Calculated properties

ordered In₀.₅Ga₀.₅P (Pmn2₁)
functional: GGA-PBEsol
V/N: 23 Å^3/atom

GdRbSe₂ (R3̄m)
functional: MACE-MPA-0 (machine-learned potential)
V/N: 32 Å^3/atom
experiment: volume 30.84 Å³/atom (153 K, diffraction)

Cd2SSe (P-4m2)
functional: PET-OMat-S (machine-learned potential)
V/N: 28 Å^3/atom

lithium nitride hydride (I4₁/a)
functional: r²SCAN
V/N: 10 Å^3/atom
experiment: volume 9.79 Å³/atom (293 K, diffraction)